Calculated properties

trigonal platinum dibismuthide (P3̄m1) by r²SCAN → average volume per atom 27.5 Å³ per atom [measured: PtBi2 (Pa-3): volume 25.08 Å³/atom (diffraction)]
tetragonal CdAg₅Eu (I4̄m2) by r²SCAN → largest local moment 6.86 μ_B, μ_0M_s 0.59 T, magnitude of the spin polarisation P at the Fermi energy 24 %, energy change from FM to the most stable non-FM ordering 6 meV per magnetic atom
WS2, doped with 10^19.8 cm⁻³ Nb, grown at 1100 °C with anion share 0.76 by HSE06 defect energies with mass action (remark: in holes, at the solubility limit) → log10 of the doping limit in cm⁻³ 20.63
rhombohedral ZrCs₂B₆O₁₂ (R3̄) by r2SCAN+rVV10 → density 3.64 g/cc, formation energy with respect to competing phases 12 meV atom⁻¹, E_coh 6.57 eV/atom
L21 ZnNi₂Ge(110), non-spin-polarized by PBE → work function 4.70 eV
tetragonal TiBaN₂ (P4/nmm) by PBEsol → magnetic moment 0.00 Bohr magnetons per atom
tetragonal VScSi (P4/nmm) by r²SCAN (remark: the magnetic order is undecided) → magnetic moment 0.20 Bohr magnetons per atom
10-µm-thick 3C-Al₃GaN₄ drift layer with a doping concentration of 5 × 10¹⁶ cm⁻³ by VASP (PBE) → BV 573 V, log10 of the tunneling current density at breakdown -5.68 A/cm², field at which the electron ionization coefficient α equals 10⁴ cm⁻¹ 3.57 MV/cm, electron drift velocity at the breakdown field 0.897 10⁷ cm/s, hole impact-ionization threshold Eth 4.02 eV
monoclinic PbPt₄P₆ (C2/c) by r²SCAN → density 10.30 g/cc, formation energy with respect to competing phases 0 meV atom⁻¹, E_coh 4.87 eV/atom, electronic density of states at the Fermi level N(EF) 0.03 per eV per atom
trigonal Li₄B₃N₃Te₂ (P321) by HSE06+D3 → heat of formation -1.21 eV/atom
tetragonal PbBrCl₃ (I4mm) by rev-vdW-DF2 → heat of formation -0.57 eV/atom
monoclinic SnRh₂SbP₂ (P2₁) by r²SCAN → density 7.55 g/cc, formation energy with respect to competing phases 46 meV atom⁻¹, E_coh 4.45 eV/atom, electronic density of states at the Fermi level N(EF) 0.44 per eV per atom
monoclinic InYF₆ (P2₁/m) by r2SCAN+rVV10 → average volume per atom 11.6 Å³ per atom
orthorhombic TlFe₂Er₂ (Cmmm) by r²SCAN (remark: 4f moments left out) → largest local moment 2.54 μ_B, μ_0M_s 0.44 T, magnitude of the spin polarisation P at the Fermi energy 25 %, energy change from FM to the most stable non-FM ordering 10.8 meV per magnetic atom
AgZn (B₂) structure at a richness in zinc of 0.8 by VASP (PBEsol) → area fraction of the dominant facets 81.7 %, average work function Φ_avg 4.58 eV, spread in work function 127 meV, mean surface stress τ 2.16 N/m
orthorhombic La₃Li₄Ge₄ (Immm) by PBE → average volume per atom 21.6 Å³ per atom [measured: volume 21.33 Å³/atom (200 K, diffraction)]
ZrCuSi2 (P4/nmm) by PBE → heat of formation -0.54 eV/atom
Mg3IrPd2 (Cmmm) by r²SCAN → computed E_gap 0.00 eV
trigonal CdSb₂O₆ (P3̄1m) by r²SCAN → magnetic moment 0.00 Bohr magnetons per atom
monoclinic Cs₄S₅ (Cm) by r2SCAN+rVV10 → average volume per atom 35.5 Å³ per atom
cubic YRbCs₂F₆ (Fm3̄m) by HSE06 → computed E_gap 8.42 eV
Si: silicon with 1 P added and 3 Si removed, in charge state −1, structure d1e729 by r²SCAN → E_rel (start = 0) -0.60 eV
trigonal Ga₃Ni₂(101̄0) (P3̄m1), non-spin-polarized by r²SCAN → surface energy 1.53 J m⁻²
Ir2GaB2 (I4/mmm), (101) surface by PBE → surface energy 1.44 J m⁻²